Calculated properties

[DFT (LDA)] BaRh6Si4 (P-6m2): density of states within about 0.4 eV of the Fermi level = 0.359 states/eV per atom
[rev-vdW-DF2] MoWGe2Si2 (Amm2, #38): density of states within about 0.4 eV of the Fermi level = 0.189 states/eV per atom
[DFT-PBEsol] Al3AgTi2 (P3m1, #156), Mn incorporated on the Ti sublattice (Mn_Ti) (site 2 of 2), 1 out of 8: density of states within about 0.4 eV of the Fermi level = 0.714 states/eV per atom, spin polarisation near the Fermi level = 2.33 %, net spin moment of the cell = 2.975 μB, largest spin moment on one atom = 2.752 μB
[r2SCAN+D3(BJ)] terlinguaite (Hg2OCl), neutral Hg vacancy (V_Hg) (5-fold site), 32-atom supercell, referenced to the pure elements: formation energy = 2.7 eV
[rigid-ion Morse (force field)] Sn2MgCa2BaO8 (P-3, #147): volume = 15 Å³ per atom
[PBEsol+DMFT] CoC14N2H18O5 (Pm, #6): largest lasting moment of a d shell in the paramagnet = 2.868 μB, largest instantaneous moment of a d shell = 2.895 μB
[MS1] delafossite AlAgO2 (R-3m, #166), Rh incorporated on the Al sublattice (Rh_Al), 1 out of 13 (remark: doubtful: it includes the strain energy of another functional's geometry): substitution energy = 5.4 eV
[PET-OMat-S (machine-learned potential)] AlGa5MgN2P5 (P1, #1), intermediate defect pair: interaction energy of the pair (negative for attraction) = -0.810 eV
[DFT-HSE06] Ag5AuY6(001) (P2/m, #10), film 22.8 angstroms in thickness: density of states within about 0.2 eV of the Fermi level = 0.554 states/eV per atom
[TPSS] Al2CuIrRu2 (P4/mmm, #123), Au incorporated on the Ru sublattice (Au_Ru), 1 out of 8: density of states within about 0.4 eV of the Fermi level = 0.808 states/eV per atom
[DFT-r2SCAN] In2NSb (Pmc2_1, #26): density of states within about 0.4 eV of the Fermi level = 0.173 states/eV per atom, shear modulus (Hill average) = 25.51 GPa, Young's modulus (Hill average) = 68.45 GPa, Poisson's ratio (Hill average) = 0.342, longitudinal speed of sound in a polycrystal = 4.085 km/s, transverse speed of sound in a polycrystal = 2.003 km/s
[DFT-PBEsol] Mn4Co8SiGe3 (Pm-3m): magnetic moment = 1.2 μB per atom
[DFT-PBEsol] CuPt7 (Fm-3m, #225), Mg incorporated on the Cu sublattice (Mg_Cu), 1 out of 4: density of states within about 0.4 eV of the Fermi level = 1.087 states/eV per atom
[DFT-PBEsol] M'-type TaGdO4(010), film 10.9 angstroms in thickness: ionization energy = 7.4 eV
[r2SCAN+SOC] NbW2Mo5 (I4/mmm), neutral Mo vacancy (next to 8 Mo), 32-atom cell, from the pure elements (remark: doubtful: it includes the strain energy of another functional's geometry): formation energy = 3.9 eV
[DFT-PBEsol] HgAg2SiS4 (I-42m, #121): electron effective mass = 0.13 electron masses
[DFT (LDA)] CrSeBr (P3m1, #156): magnetic moment = 1.0 μB per atom
[DFT-HSE06] wolframite WNiO4, Pt incorporated on the Ni sublattice (Pt_Ni), 1 out of 4 (remark: doubtful: the moment doesn't fit the electron count, so bands are partly filled on this k-mesh): calculated widest gap near the Fermi level = 2.012 eV, calculated gap between filled and empty levels = 0.000 eV, net spin moment of the cell = 5.5 μB, largest spin moment on one atom = 1.712 μB; vs expt.: undoped WNiO4 (wolframite, P2/c): band gap = 2.97 eV
[DFT-r2SCAN] NiCo2Mo3Si3(11-20) (P3m1, #156), film 3.8 angstroms in thickness: density of states within about 0.2 eV of the Fermi level = 0.743 states/eV per atom, spin polarisation near the Fermi level = 0.72 %, largest spin moment on one atom = 1.611 μB
[r2SCAN+D3(BJ)] BiSbOS2 (Cmme), Se substituting for S (4-fold site), 1 in 12: calculated widest gap near the Fermi level = 0.253 eV, calculated gap between filled and empty levels = 0.253 eV
[DFT-PBEsol] CuRu2NbTa2(110) (P4mm, #99), film 8.5 angstroms in thickness: surface energy = 2.3 J/m²
[WC] TiCuNaF6 (P312, #149) (remark: doubtful: it includes the strain energy of another functional's geometry): energy of mixing from Na2TiF6 and Cu2TiF6 in the P-31m structure = 7.665 meV/atom
[SevenNet-l3i5 (machine-learned potential)] Cs3K2AgSb2 (R-3m): bulk modulus = 10 GPa
[MACE-MPA-0 (machine-learned potential)] ZnAl2O4 spinel (Fd-3m): volume = 10 Å³ per atom; vs expt.: volume = 9.44 Å³/atom (diffraction)
[DFT (LDA)] As2Sb2TeSe2 (Pm, #6) (remark: doubtful: it includes the strain energy of another functional's geometry): energy of mixing from As2Sb2Te3 and As2Sb2Se3 in the R-3m structure = 16.62 meV/atom
[DFT-r2SCAN] SrUO4 (R-3m), Cl substituting for O (10-fold site), 1 in 16: net spin moment of the cell = 0.999 μB, largest spin moment on one atom = 0.394 μB
[DFT-PBEsol] Pd8BaP2 (C2/m, #12): formation energy = -0.6 eV per atom
[DFT-PBEsol] Sr2Rh4ZnSn3 (P-4m2), neutral Zn-on-Sn antisite (4-fold site), 30-atom cell, from the pure elements: formation energy = 0.8 eV
[PET-OMAD-S (machine-learned potential)] Cu8Rh (I4/mmm, #139), Li incorporated on the Cu sublattice (Li_Cu) (next to 10 Cu and 2 Rh), 1 out of 24: substitution energy = -0.2 eV
[SCAN+rVV10] Mo9PtNiCu (P4mm), W substituting for Mo (next to 8 Mo and 4 Ni), 1 in 36 (remark: doubtful: it includes the strain energy of another functional's geometry): substitution energy = 0.1 eV
[DFT (LDA)] Cd3AsI3 (Pm, #6), neutral As vacancy (V_As), calculated in a cell of 28 atoms (remark: doubtful): net spin moment of the cell = 0.325 μB, largest spin moment on one atom = 0.071 μB
[DFT-PBEsol] Sn4Ni2Pd(110) (C2/m, #12), film 11.6 angstroms in thickness: work function = 4.5 eV